Computed values

Ni5Pd4 in I4/mmm / r2SCAN / density: 10.49 g/cm³ / energy above competing phases: 31 meV/atom / cohesive energy: 4.39 eV/atom / states at Fermi level: 1.12 per eV per atom
GaAsO3 in C2/c, (111) face, another cut / r²SCAN+rVV10 / surface energy: 0.82 J/m2
NaCu5S3 in Cmcm / r2SCAN / energy above competing phases: 30 meV/atom
MgCd2Se3 in Imm2 / r²SCAN+rVV10 / shear modulus: 15 GPa / Young's modulus: 42 GPa
IrBe in Pm-3m, elements: metals / r2SCAN / energy of the cheapest swap of two unlike atoms: 3.15 eV
SrBe3O4 in P6_322 / r2SCAN / shear modulus: 80 GPa / Young's modulus: 204 GPa
Ba2SnB6O6S6 in R-3 / HSE06 / theoretical band gap: 3.34 eV
Sc2Hf5Tl2Al2C4 in P-3m1, (0001) face / r2SCAN (remark: on the Sc side of (0001), nearest to Sc) / barrier to splitting gaseous H2 in r2SCAN: 0.16 eV / transition-state energy for splitting H2 in r2SCAN: 0.16 eV
Ta5Ni13Pd2 in Pmmn / r2SCAN / magnetic moment: 0.00 μB/atom
Li2C6(CO3) in P-3c1 / HSE06 / theoretical band gap: 0.13 eV
Hf6Ta3Sn4C6 in P-3m1 / r2SCAN / bulk modulus: 157 GPa
Sr16UTa6TcO24N8 in P1 / r2SCAN / density: 6.62 g/cm³ / energy above competing phases: 75 meV/atom / cohesive energy: 6.15 eV/atom
GaSiAsSe in P-6m2 / HSE06+D3 / theoretical least direct gap: 2.12 eV / theoretical band gap with spin-orbit coupling: 1.00 eV / density: 4.63 g/cm³ / energy above competing phases: 34 meV/atom
NaAgBeSiS4 in Pc, (110) face / r2SCAN (remark: may be polar) / surface energy: 0.36 J/m2
hexaindium heptasulfide (In6S7) in P2_1/m / r2SCAN / density: 4.98 g/cm³ / energy above competing phases: 23 meV/atom / cohesive energy: 3.40 eV/atom
SmCoGe2 in Immm, (103) face, no spin / r2SCAN / surface energy: 1.25 J/m2
SnTa2O6 in C2, (100) surface / r2SCAN / surface energy: 0.56 J/m2
CoRhGa2 in Fm-3m / PBEsol (remark: the magnetic order is undecided) / largest atomic moment: 0.32 μB / magnetisation: 0.00 T / size of the spin polarisation at Fermi level: 0.00 % / lead of parallel spins over the best other order: -1 meV per magnetic atom
Nb6Ni16Ge3As4 in R-3m / r2SCAN / formation energy: -0.34 eV/atom
Ti13Se10S16 in P-3m1 / r²SCAN+rVV10 / magnetic moment: 0.00 μB/atom
Pd2AlO6 in P4_2/mnm / r2SCAN / volume: 10.0 Å³/atom
Ga6SbIO14F2 in C2/m, (010) face / r2SCAN / semilocal ionisation energy: 8.25 eV / semilocal electron affinity: 6.73 eV
CsIr(SO4)2 in C2/m / HSE06 / theoretical band gap: 3.72 eV
FeGa in R-3m / r2SCAN / volume: 13.3 Å³/atom [lab value: volume = 13.33 Å³/atom (diffraction)]
Li4Ta3W4Re3N16 in Amm2 / PBEsol / bulk modulus: 265 GPa
LiAgZn4Al2O8 in Pm, (210) face / r2SCAN / surface energy: 1.01 J/m2
BaCaPd4Si4 in Pmma / r2SCAN / volume: 19.1 Å³/atom
hafnium (Hf) in P4_132 / r2SCAN / formation energy: 0.15 eV/atom
KCuNpS3 in Cmcm / HSE06 (remark: the magnetic order is undecided) / magnetic moment: 0.50 μB/atom
ZnGaO(BO3) in Pnma, (210) face / r2SCAN / ionization potential: 6.46 eV
Fe5Al3 in Cmmm / r2SCAN / magnetic moment: 1.55 μB/atom
BiNi2GaO6 in R3 / HSE06 / volume: 10.8 Å³/atom